Benchmark for AsSeI (P21/c)

Volume. Calculations give 28.04 Å³/atom with vdW-DF-cx, 31.56 Å³/atom with SCAN, 32.77 Å³/atom with r2SCAN-L, 27.09 Å³/atom with revPBE+D3, 35.71 Å³/atom with LAK, 30.52 Å³/atom with optB88-vdW, 34.45 Å³/atom with HSE, 34.82 Å³/atom with GGA-PBE, 29.88 Å³/atom with GGA-PBEsol, 31.88 Å³/atom with MS2, 30.14 Å³/atom with HSEsol, 27.68 Å³/atom with HSE06+D3, 26.86 Å³/atom with LDA and 32.82 Å³/atom with r²SCAN. In the lab it is 30.09 Å³/atom (diffraction).